First-principles data

r2SCAN+rVV10 predicts that KYGeS₄ (space group P2₁) has a volume of 24.8 Å³ per atom.
r2SCAN meta-GGA predicts that PbB₅O₇F₃ (space group Cmc2₁) has a volume of 11.1 Å³ per atom. In the lab, it shows a volume of 11.08 Å³/atom (296 K, diffraction).
r2SCAN meta-GGA gives CaCuF₄ (space group I4/mcm) a volume of 12.4 Å³ per atom. Measurements on it find a volume of 12.43 Å³/atom (diffraction).
r2SCAN meta-GGA gives Rb₂SnSi₃O₉ (space group P6₃/m) a volume of 14.3 Å³ per atom. Experiment gives it a volume of 13.97 Å³/atom (diffraction).
r2SCAN meta-GGA gives Ba₂CePtO₆ (space group Fm3̄m) a volume of 15.0 Å³ per atom. In experiments on it, the volume is 14.86 Å³/atom (diffraction).
r2SCAN meta-GGA gives Ba₂AlRuO₆ (space group Fm3̄m) a volume of 12.3 Å³ per atom.
r2SCAN meta-GGA gives Nb2Se (space group C2/m) a volume of 18.8 Å³ per atom. In the lab, it shows a volume of 18.51 Å³/atom (diffraction).
r2SCAN meta-GGA gives RbGe₃NbO₉ (space group P6̄c2) a volume of 15.8 Å³ per atom. Experiment gives RbGe3NbO9 (P-6c2) a volume of 15.52 Å³/atom (diffraction).
r2SCAN meta-GGA gives CaRuF₆ (space group R3̄) a volume of 15.0 Å³ per atom.
r2SCAN meta-GGA gives pyrite-type PtO₂ a volume of 9.9 Å³ per atom.
r2SCAN+rVV10 gives spinel Y₂MgSe₄ a volume of 27.8 Å³ per atom.
r2SCAN+U gives ZnMnGeO4 (space group Pnma) a volume of 11.8 Å³ per atom.
r2SCAN+rVV10 gives AgHg₂BSe₄ (space group I4̄) a volume of 23.7 Å³ per atom.
r2SCAN meta-GGA gives CaC₆ (space group R3̄m) a volume of 10.3 Å³ per atom.
r2SCAN meta-GGA gives Yb₂RuH₆ (space group Fm3̄m) a volume of 10.1 Å³ per atom.
r2SCAN+U predicts that LiMnF₄·H₂O (space group Pnma) has a volume of 9.8 Å³ per atom.
r2SCAN meta-GGA gives MgSn₂O₅ (space group Cmcm) a volume of 13.0 Å³ per atom.
r2SCAN+rVV10 predicts that NpH₃CPO₅ (space group P1̄) has a volume of 13.0 Å³ per atom.
r2SCAN meta-GGA gives Ba₄CaCu₂O₆(CO₃) (space group Amm2) (remark: Its Cu is formally divalent, but has no moment here. Opposed spins weren't tried, and may lie lower and have a far wider gap, so this state and its values may be false) a volume of 16.0 Å³ per atom.
r2SCAN+U predicts that CaNi₂F₆ (space group P3̄1m) has a volume of 12.7 Å³ per atom.
r2SCAN meta-GGA gives NaBa₄CuO₄(CO₃)₂ (space group I4̄2m) a volume of 14.5 Å³ per atom.
r2SCAN meta-GGA gives MgCdSi2As4 (space group I-4) a volume of 23.6 Å³ per atom.
r2SCAN meta-GGA predicts that Cu₂GaBSe₄ (space group I4̄) has a volume of 19.3 Å³ per atom.
r2SCAN meta-GGA gives AgScTiS₄ (space group Imma) a volume of 20.6 Å³ per atom.
r2SCAN meta-GGA predicts that Tl₃BS₃ (space group P2₁/m) has a volume of 26.0 Å³ per atom. Measurements on Tl3BS3 (P21/m) find a volume of 24.98 Å³/atom (diffraction).
r2SCAN+rVV10 gives SnHPO₃ (space group Cc) a volume of 14.0 Å³ per atom. Measurements on SnHPO3 (Cc) find a volume of 14.62 Å³/atom (295 K, diffraction).
r2SCAN+rVV10 predicts that HgCdSe₂ (space group Pmn2₁) has a volume of 28.7 Å³ per atom.
r2SCAN meta-GGA predicts that ZrPN₃ (space group C2/c) has a volume of 11.0 Å³ per atom.
r2SCAN meta-GGA predicts that Sr₂Fe₃O₃Se₂ (space group Pbam) has a volume of 15.8 Å³ per atom.
r2SCAN meta-GGA gives Y2MoO6 (space group I41/acd) a volume of 12.9 Å³ per atom. As measured, Y2MoO6 (C2/c) has a volume of 12.70 Å³/atom (diffraction).
r2SCAN meta-GGA predicts that TlCr₂V₃S₈ (space group Cm) has a volume of 18.5 Å³ per atom.
r2SCAN+rVV10 gives Ag₂MnGeTe₄ (space group I4̄2m) a volume of 30.8 Å³ per atom.